DFT-PBEsol run on AlGa3P4 (P-43m) finished: longitudinal speed of sound in a polycrystal = 6.434 km/s, transverse speed of sound in a polycrystal = 3.712 km/s, elastic Debye temperature = 450.6 K
DFT-PBEsol run on Tl₃Lu (Pm3̄m) finished: longitudinal speed of sound in a polycrystal = 2.455 km/s, transverse speed of sound in a polycrystal = 1.133 km/s, elastic Debye temperature = 129.9 K
DFT (LDA) run on antifluorite Li2Te (Fm-3m) finished: longitudinal speed of sound in a polycrystal = 3.931 km/s, transverse speed of sound in a polycrystal = 2.342 km/s, elastic Debye temperature = 277.3 K
PET-MAD-S 1.6 (machine-learned potential) run on TiRu (Pm3̄m), on the lattice of RuAl finished: longitudinal speed of sound in a polycrystal = 6.804 km/s, transverse speed of sound in a polycrystal = 3.756 km/s, elastic Debye temperature = 526.8 K
PET-OMAD-S (machine-learned potential) run on body-centered cubic niobium metal, at 8 GPa finished: longitudinal speed of sound in a polycrystal = 4.783 km/s, transverse speed of sound in a polycrystal = 1.697 km/s, elastic Debye temperature = 224.7 K; vs measured: Nb (Im-3m) at ambient pressure: transverse speed of sound = 2092 m/s (293 K), Debye temperature = 275 K (compiled low-temperature limit); Nb (bcc, Im-3m) at ambient pressure: longitudinal speed of sound = 4900 m/s
PET-OMAD-S (machine-learned potential) run on rock salt lead(II) selenide finished: longitudinal speed of sound in a polycrystal = 3.027 km/s, transverse speed of sound in a polycrystal = 1.609 km/s, elastic Debye temperature = 175.4 K; vs measured: longitudinal speed of sound = 3200 m/s (300 K, ultrasonic pulse-echo), transverse speed of sound = 1760 m/s (NaCl type), Debye temperature = 153 K (rock salt, ceramic, calorimetric, low-temperature heat capacity)
DFT-PBEsol run on zinc-blende InSb (F-43m), at 4 GPa finished: longitudinal speed of sound in a polycrystal = 3.815 km/s, transverse speed of sound in a polycrystal = 1.842 km/s, elastic Debye temperature = 194.0 K; vs measured: InSb (F-43m) at ambient pressure: longitudinal speed of sound = 3.7 km/s, transverse speed of sound = 1.91 km/s (293 K); InSb (zincblende, F-43m) at ambient pressure: Debye temperature = 200 K (0 K)
DFT-PBEsol run on HgLiAs (F4̄3m) finished: longitudinal speed of sound in a polycrystal = 3.403 km/s, transverse speed of sound in a polycrystal = 1.860 km/s, elastic Debye temperature = 224.9 K